Simulation summary

LuRe2OsSi2 (Amm2) was studied in r2SCAN meta-GGA, where its enthalpy of formation equals -0.56 eV per atom.
monoclinic BaMoO$_3$ (P2$_1$/m) was studied in r2SCAN+U, where its enthalpy of formation equals -2.60 eV per atom. In experiments on BaMoO3 (cubic perovskite, Pm-3m), the formation enthalpy is -1228 kJ/mol (powder, 298.15 K, oxygen bomb calorimetry).
Within r2SCAN meta-GGA, Li2Rh (Fm-3m) is found to have an enthalpy of formation of 0.50 eV per atom.
löllingite-type ruthenium diarsenide was studied in DFT (PBE), where its enthalpy of formation equals -0.38 eV per atom.
tetragonal LiCuSe (P4/nmm) was studied in r2SCANh, where its enthalpy of formation equals -0.83 eV per atom.
orthorhombic Ca$_6$IrHg$_3$ (Immm) was studied in r2SCAN meta-GGA, where its enthalpy of formation equals -0.46 eV per atom.
Within DFT (PBE), monoclinic strontium selenite (P2$_1$/c) is found to have an enthalpy of formation of -1.83 eV per atom. Experiment gives SrSeO3 (phase not stated) a formation enthalpy of -1051.8 kJ/mol, or -2.1803 eV/atom (298.15 K, reaction calorimetry).
Within DFT (PBE), tetragonal Ti$_2$Sb (I4/mmm) is found to have an enthalpy of formation of -0.47 eV per atom.
Li2MgAl (Fm-3m) was studied in DFT (PBE), where its enthalpy of formation equals -0.11 eV per atom.
orthorhombic CsCaBi (Pnma) was studied in HSEsol, where its enthalpy of formation equals -0.80 eV per atom.
orthorhombic Rb$_2$NiP$_2$ (Cmcm) was studied in DFT (PBE), where its enthalpy of formation equals -0.46 eV per atom.
orthorhombic Li$_2$AuAs (Cmcm) was studied in r2SCAN meta-GGA, where its enthalpy of formation equals -0.64 eV per atom.
Fe3AlO6 (P-31c) was studied in r2SCAN+U, where its enthalpy of formation equals -2.08 eV per atom.
W2Si (I4/mcm) was studied in r2SCAN meta-GGA, where its enthalpy of formation equals -0.14 eV per atom.
Within r2SCAN+rVV10, tetragonal Rb$_9$Mn$_2$Sb$_2$Cl$_7$ (I4/mmm) is found to have an enthalpy of formation of -1.74 eV per atom.
Within r2SCAN meta-GGA, cubic Sc$_2$MgIn (Fm$\bar{3}$m) is found to have an enthalpy of formation of -0.35 eV per atom.
trigonal VTcCl$_6$ (P$\bar{3}$1m) was studied in r2SCAN+U+rVV10, where its enthalpy of formation equals -1.24 eV per atom.
Within r2SCAN meta-GGA, Na2PdS2 (Immm) (no spin) is found to have an enthalpy of formation of -0.98 eV per atom.
Within r2SCAN+U, Li2NiMnTi2O8 (C2/m) is found to have an enthalpy of formation of -2.51 eV per atom.
Within r2SCAN+rVV10, SbAsSe3 (R3m) is found to have an enthalpy of formation of -0.17 eV per atom.
Within DFT (PBE), YIn3Cl6 (R3) is found to have an enthalpy of formation of -1.47 eV per atom.
Within r2SCAN meta-GGA, LuYSc2O6 (Pmn21) is found to have an enthalpy of formation of -3.83 eV per atom.
cubic Laves phase CaPd$_2$ was studied in r2SCAN meta-GGA, where its enthalpy of formation equals -0.72 eV per atom.
monoclinic GaOs$_2$O$_6$ (P2$_1$/c) was studied in r2SCAN meta-GGA, where its enthalpy of formation equals -1.33 eV per atom.